Computed values

In experiments on PdCu (Pm-3m), the volume is 13.34 Å³/atom (diffraction). According to r2SCAN+SOC, B2 PdCu (Pm-3m) has an atomic volume of 13.2 Å3/atom.

At the GGA-PBEsol level, Pd2Ni (P-1) shows a cell length a of 2.710 Å, a lattice constant b of 5.267 Å, a lattice constant c of 6.062 Å, a theoretical density of 11.26 g/cm^3, a mean distance to the closest neighbouring atom of 2.521 Å and a mean Ni–neighbor distance (11 nearest neighbors) of 2.568 Å.